Simulation summary

According to HSE06 hybrid DFT, BiBO3 in P21/c has a smallest vertical energy difference, up to 5 eV, between the electron band and the next band near the conduction band edge in HSE06 of 0.00 eV.
At the r2SCAN meta-GGA level, SnGa2CdAs4 in I-42m, no. 121 shows a volume per atom of 25 A^3/atom.
At the r²SCAN+rVV10 level, Nb3Te2 in C2/m, no. 12 shows a G of 48 GPa and a Young modulus of 125 GPa.
At the HSE06 hybrid DFT level, Ca2Ge7O16 in P-4b2, no. 117 shows a ΔHf of -2.0 eV atom⁻¹.
According to r²SCAN+rVV10, against HSE06's band edges, interstitial S in Cu2InGaTe2Se2 in C2 has an acceptor ionization energy of 0.94 eV and a depth of the deepest CTL from the closest band edge of 0.03 eV.
According to r2SCAN meta-GGA, interstitial O (O_{i}) in AlNiTi2 in I4/mmm, no. 139 has a binding energy Eb of one inserted O atom of 6.02 eV, a relaxation volume of one O interstitial of 2.4 Å3 and a M_tot(host cell + one O atom) − M_tot(host cell) of 0.13 μ_B.
According to r2SCAN meta-GGA, a neutral Sc vacancy defect (VSc) in InRh2Sc6 in Immm, no. 71 (scandium-rich environment) has an E_form of 2.0 eV.
At the r2SCAN meta-GGA level, Li3Fe2CrO6 in C2/m shows a magnetic moment per atom of 0.0 μ_B/atom.
At the r²SCAN+rVV10 level, Co2SbSe in P-6m2, no. 187 shows a ΔHf of -0.1 eV atom⁻¹.
According to r2SCAN meta-GGA, the (110) surface of MgHgSi2As4 in I-4 (remark: on (110), with the saddle 0.52 eV below the gas) has a dissociative adsorption barrier of gas-phase NH3 (r2SCAN) of 0.00 eV.
According to an estimate of Ce³⁺'s light (r²SCAN+U ΔSCF and a learned potential's force constants, scaled to measurement), ZrGd2O5 in P21/c, no. 14 has an estimated Ce³⁺ 5d→4f emission energy of 2.54 eV.
According to r²SCAN+rVV10, a (100) slab of PdK2Br4 in P4/mmm, no. 123 has a surface energy γ of 0.2 J m-2.
At the RPBE level, a (001) slab of In5RhLa in P4/mmm, no. 123 shows a RPBE E_ads(N2, molecular) of -0.20 eV.
According to HSE06 hybrid DFT, Pb4SeBr6 in Cm, no. 8 has a theoretical energy band gap of 2.7 eV. Experimentally, Pb4SeBr6 (Imm2) has an optical gap of 2.62 eV (at an unstated temperature).
At the r2SCAN meta-GGA level, interstitial F (F_{i}) in TaZr2C3 in I4/mmm, no. 139 (remark: with one C atom pushed out of its site, with the framework broken) shows a binding energy Eb of one inserted F atom of 0.64 eV.
According to r2SCAN meta-GGA, UBa2O5 in C2/c, no. 15 has an incompressibility of 90 GPa.